DFT results

Within SevenNet-0 (machine-learned potential), tetragonal Ru₂AlSi in P4/mmm, #123 (superlattice period 1 + 1) is found to have a V/N of 13.0 A^3/atom.
As measured, BeAu (P213) has a volume of 12.71 Å³/atom (diffraction). Within DFT (PBEsol), cubic BeAu in Pm-3m, #221 is found to have a V/N of 12.5 A^3/atom.